Calculated properties

Calculations on Pb2Ga2Te5 (P-3m1) with DFT (LDA) yield a near-Fermi-level density of states (DOS, window half-width ≈ 0.2 eV) of 0.399 states/eV per atom.
Calculations on alpha-quartz SiO₂ (#154) ((0001)-plane biaxial strain: +2.4%, cell clamped out of plane) with DFT-r2SCAN yield an effective mass of electrons of 0.51 m₀. Experimentally, SiO2 (amorphous) has an electron mass of 0.5 m_e (film, tunnelling effective mass, thermally grown thin oxide, Fowler-Nordheim tunnelling).
Calculations on Li2O (Fm-3m) (+2.4% biaxial strain in the (110) plane) with DFT-PBE (remark: doubtful: it includes the strain energy of another functional's geometry) yield a total energy per atom referenced to zero strain of 1.639 meV/atom.
With HSE03, we obtain for a sheet of Ga₂SeS (biaxial strain ε_∥ = -2%) a calculated minimum direct band gap of 3.289 eV.
Calculations on hexagonal Mg₄CuAs₃ (#187) (at a pressure of 4 GPa) with PBE+D3(BJ) yield a near-Fermi-level density of states (DOS, window half-width ≈ 0.2 eV) of 0.242 states/eV per atom.
Calculations on monoclinic RuZrSr₂O₆ (#12) (uniaxial [001] strain of -2.4%) with DFT-PBE yield a net spin moment of 0.2 μ_B/atom.
Calculations on tetragonal MoHfO₅ (#107) (at the lattice parameters of WMoO₅) with DFT-r2SCAN yield a calculated E_gap of 1.5 eV.
Calculations on monoclinic SnGe₃HfSiN₈ (#6) (uniaxial [100] strain of -0.75%) with MACE-MPA-0 (machine-learned potential) yield a volume per atom of 14 Å3/atom.
With WC, we obtain for orthorhombic Ga₂PAs (#46) (remark: doubtful: it includes the strain energy of another functional's geometry) a formation energy of -0.3 eV per atom.
With MACE-MPA-0 (machine-learned potential), we obtain for trigonal Al₂Nb₈C₃N₃ (#164) (+2.25% [0001] uniaxial strain, lateral dimensions fixed) a total energy per atom referenced to zero strain of 6.342 meV/atom and a uniaxial stress (tension positive) of 6.794 GPa.
With DFT-r2SCAN, we obtain for zinc-blende VN (F-43m) a near-Fermi-level density of states (DOS, window half-width ≈ 0.2 eV) of 1.045 states/eV per atom and a mean Fermi velocity ⟨v_F⟩ of 2.492 10⁵ m/s.
Calculations on trigonal NbSSe (#156) (ε_biax = +0.8% in the (0001) plane) with PBE+D3(BJ) (remark: doubtful) yield a near-Fermi-level density of states (DOS, window half-width ≈ 0.4 eV) of 0.701 states/eV per atom.
With DFT (LDA), we obtain for hexagonal Ir₃LaSi₂ (#191) a near-Fermi-level density of states (DOS, window half-width ≈ 0.2 eV) of 0.246 states/eV per atom.
Calculations on trigonal MoWS₄ (#164) (ε_biax = +0.5% in the (0001) plane) with PBE+D3(BJ) yield a unit cell dimension a of 3.166 Å, a unit-cell parameter c of 24.15 Å, a D_calc of 6.462 g/cm3, a mean NN distance of 2.407 Å, a smallest first-neighbour distance of tungsten of 2.410 Å and a longest W bond length in the first coordination shell of 2.410 Å.
Calculations on orthorhombic GeSiO₄ (#65) with revPBE+D3(BJ) yield a directional harmonic mean hole mass ⟨1/m_h*⟩⁻¹ of 1.312 m₀.
With DFT-PBE, we obtain for monoclinic In₆PAs₄Sb (#6) ((001)-plane biaxial strain: +2%, cell clamped out of plane) a total energy per atom referenced to zero strain of 8.220 meV/atom and a direction-averaged in-plane stress σ_ip (positive for tension) of 2.092 GPa.
Calculations on triclinic V₂LaCs₂O₇ (#2) with PBE+U yield a volume per atom of 16 Å3/atom.
With DFT-PBEsol, we obtain for rhombohedral Ga₇Te₁₀ (#155) (uniaxial [1-100] strain of +1.2%) a volume per atom of 31 Å3/atom. In experiments on unstrained Ga7Te10 (R32), the volume is 31.10 Å³/atom (diffraction).
Calculations on tetragonal Ru₂NbTi (#123) with DFT-PBE yield a formation energy of -0.5 eV per atom.
Calculations on La3Y3TaNbS14 (P1) with DFT-PBE (remark: doubtful) yield an effective mass of electrons of 1.36 m₀.
Calculations on orthorhombic RbCsGeBrI₅ (#44) (at the lattice parameters of CsRbSnBrI₅) with DFT-PBEsol yield a mean NN distance of 2.983 Å and a mean bond length between the Ge site and its 6 nearest neighbours of 2.721 Å.
Calculations on rhombohedral PbMgSe₂ (#160) with DFT (LDA) yield an effective mass of electrons of 0.50 m₀.
With LAK, we obtain for a sheet of TiSn2Se6 (+3% uniaxial strain along a shortest lattice vector, other dimensions held) an IP of 6.2 eV.
Calculations on cubic InAgLi₂ (#216) with DFT-PBEsol yield a D_calc of 5.771 g/cm3, a mean NN distance of 2.806 Å, a unit cell dimension a of 6.481 Å and a mean bond length between the Ag site and its 8 nearest neighbours of 2.806 Å. Experiment gives it a = 6.572 Å (diffraction).
With EAM (force field), we obtain for orthorhombic Al₇PtTi₄ (#47) a lowest zone-centre optic mode frequency (negative when imaginary) of 59.94 cm⁻¹.
With DFT-PBE, we obtain for trigonal PbGe₇ (#156) (uniaxial [1-100] strain of +3.6%) an average Poisson strain of -0.752 %.
Calculations on trigonal Mg₃Sb₂ with PBEsol+D3(BJ) (remark: doubtful: the gap is so narrow that the bands may be crossed or inverted) yield a calculated minimum direct band gap of 1.215 eV.
With DFT-PBE, we obtain for monoclinic Si₂GeO₆ (#5) (ε_biax = -0.8% in the (010) plane) a longest O bond length in the first coordination shell of 1.755 Å and a strain perpendicular to the (010) plane of 0.292 %.
Calculations on PtPdAu2 (P2/m) (+1.5% uniaxial strain along [100], other dimensions held) with EAM (force field) yield a total energy per atom referenced to zero strain of 2.295 meV/atom and a uniaxial stress (tension positive) of 3.005 GPa.
Calculations on wurtzite CdTe (#186) with HSE06@PBE yield a calculated E_gap of 1.3 eV. Experiment gives CdTe (P63mc) a band gap of 1.47 eV (film, UV-Vis absorption).
Calculations on a sheet of W₃NbSe₈ (at the lattice parameters of NbW₃S₈) with RPBE yield an E_vac − E_F of 5.1 eV.
Calculations on Si3C5 (P-43m) (-2.25% biaxial strain in the (001) plane, other dimensions held) with DFT-PBE yield a lowest zone-centre optic mode frequency (negative when imaginary) of 380.9 cm⁻¹.